Simulation summary

We ran N12 on Sn2SiGe4C [Pm, No. 6] and found that its ΔEf is 0.35 eV per atom.

When the (10-10) surface of PdNi2 [P-3m1] (6.7 Å film) is calculated with HSE06 hybrid DFT, the computed band gap Eg is 0.00 eV.

When a neutral Zn interstitial in Zn4SeTe3 [P3m1] (32-atom cell) is calculated with WC, the computed electronic gap between occupied and empty levels is 0.000 eV.

We ran DFT-LDA on a (100)-oriented film of CaAl2Te4 (about 12 Å thick (on the ordered crystal's own axes), with S for the outermost Te) and found that its electron affinity (EA) is 3.97 eV.

When SrPt6Ga4 [P-6m2] is calculated with rev-vdW-DF2, the N(E) within ~0.4 eV of EF is 0.366 states/eV per atom.

We ran GGA-PBEsol on neutral V_Al (site 3 of 3) in Ca2PtPd3Al4 [P-4m2, No. 115] (30-atom cell, from the pure elements) and found that its E_f is 1.75 eV.

We ran r2SCAN+D3(BJ)-ATM on neutral Pd_Y in Y2TiPd9 [P4/mmm, No. 123] (24-atom cell) and found that its N(E) within ~0.4 eV of EF is 0.564 states/eV per atom.

When Ni_Co (site 2 of 3) in LuCo3 [C2/m, No. 12] (1 in 27) is calculated with GGA-PBEsol, the N(E) within ~0.4 eV of EF is 1.285 states/eV per atom, the degree of spin polarisation around EF is -54.47 %, the net spin magnetic moment per cell is 30.5 μB and the maximum site-projected spin moment is 1.477 μB.

When a (100) film of V3Mo (about 9 Å thick ({100} on the underlying cubic axes)) is calculated with GGA-PBEsol, the work function is 4.01 eV.

When Mo2Ru2CN [Pm, No. 6] is calculated with HSE06 hybrid DFT, the N(E) within ~0.4 eV of EF is 0.390 states/eV per atom.

We ran r2SCAN+SOC on Ta4Mo3Ir [Pmmm, No. 47] (remark: doubtful: the average over energy may be far from the value at the Fermi level itself, and can even change the other way) and found that its N(E) within ~0.4 eV of EF is 0.513 states/eV per atom.

We ran r2SCAN+SOC on Hg2ZnTe3 (010) [Cc, No. 9] (6.8 Å film) (remark: doubtful: it includes the strain energy of another functional's geometry) and found that its surface energy γ is 0.24 J m-2.

When Sr2Ru3O8 (110) [C2/m, No. 12] (10.8 Å film) is calculated with HSE06 hybrid DFT (remark: doubtful: it includes the strain energy of another functional's geometry), the surface energy γ is 0.87 J m-2.

We ran r2SCAN meta-GGA on MgGa2SiN4 [I-42m, No. 121] and found that its length of lattice vector a is 4.538 Å, its cell parameter along the c axis is 8.505 Å, its crystal density is 4.700 g/cc, its average distance from each atom to its closest neighbor is 1.841 Å and its minimum interatomic distance is 1.752 Å.

When neutral V_Mg in ordered Mg0.5Zn0.5Pd [I4/mmm, No. 139] (32-atom cell, from the pure elements) is calculated with r2SCAN meta-GGA, the E_f is 2.08 eV.

When Y2ScInN4 (110) [Pmm2, No. 25] (8.4 Å film) is calculated with r2SCAN meta-GGA, the valence band maximum below the vacuum level is 3.37 eV.

When Si_C in Ti3TaC [C2/m, No. 12] (1 in 6) is calculated with HSE06 hybrid DFT, the N(E) within ~0.4 eV of EF is 0.617 states/eV per atom.

We ran MACE-MPA-0 (machine-learned potential) on Ga_Sc in ScInF4 [P-1, No. 2] (1 in 6) and found that its energy of substitution is 5.32 eV.

When a (010)-oriented film of TlF (about 9 Å thick, with K for the outermost Tl) is calculated with HSEsol, the computed band gap Eg is 4.45 eV.

When Mn_Cu in Pd5Cu2Sb [Fmmm, No. 69] (1 in 8) is calculated with GGA-PBEsol, the energy of substitution is 0.07 eV.

We ran DFT-LDA on UHg2 (10-10) [P6/mmm, No. 191] (8.8 Å film) and found that its net spin moment is 1.08 μB per atom.

When YAu4 (001) [C2/m, No. 12] (9.4 Å film) is calculated with r2SCAN meta-GGA, the surface energy γ is 1.10 J m-2.

When Pt_Ir (4-fold site) in BaIr2Sn2 [Cmme, No. 67] (1 in 12) is calculated with r2SCAN meta-GGA, the energy of substitution is -0.63 eV.

When Sb_Bi (5-fold site) in BaRhPdBi2 [P-1, No. 2] (1 in 12) is calculated with r2SCAN meta-GGA, the N(E) within ~0.4 eV of EF is 0.573 states/eV per atom.

We ran HSE06 hybrid DFT on a (110)-oriented film of Nb2IrPd (about 8 Å thick) and found that its N(E) within ~0.2 eV of EF is 0.602 states/eV per atom.

In the lab, bulk GeS0.5Se0.5 (alloy, Pnma) shows a smallest direct gap of 1.38 eV (polarised absorption and photoreflectance). We ran DFT-LDA on a 2D form of ordered GeS0.5Se0.5 [Pmc21, No. 26] (3 layers) and found that its computed minimum vertical band gap is 1.021 eV.

When CsInBr3 (010) [P-1, No. 2] (22.5 Å film) is calculated with TPSS, the valence band maximum below the vacuum level is 5.87 eV.

In the lab, HfSiO4 (amorphous) shows a band gap of 6.0 eV. We ran DD-r2SCANH on hafnon (HfSiO4) and found that its computed largest energy gap near the Fermi level is 8.610 eV and its computed electronic gap between occupied and empty levels is 8.610 eV.

When Ti2Ge (001) [I4/mmm, No. 139] (21.4 Å film) is calculated with PET-OMat-S (machine-learned potential), the surface energy γ is 1.38 J m-2.

We ran MACE-MPA-0 (machine-learned potential) on CdAl4As4Se [R3m, No. 160] and found that its elastic constant C44 is 24.12 GPa, its Poisson's ratio νH in the Hill approximation is 0.325, its vL (polycrystal) is 5.196 km s⁻¹, its speed of sound (shear waves, polycrystal) is 2.644 km s⁻¹ and its θD from elastic constants is 304.1 K.

When Cs_Ba in Ba2Au4Sn3Sb [C222, No. 21] (1 in 6) is calculated with GGA-PBEsol, the length of lattice vector a is 6.865 Å, the unit-cell parameter b is 6.848 Å, the cell parameter along the c axis is 11.03 Å, the average of the 16 shortest interatomic distances from the doping site is 3.711 Å and the atomic volume change ΔΩ/Ω0 is 0.842 %.

When the (010) surface of Y7Pd2S2 [Imm2] (7.4 Å film) is calculated with GGA-PBEsol, the N(E) within ~0.2 eV of EF is 1.243 states/eV per atom.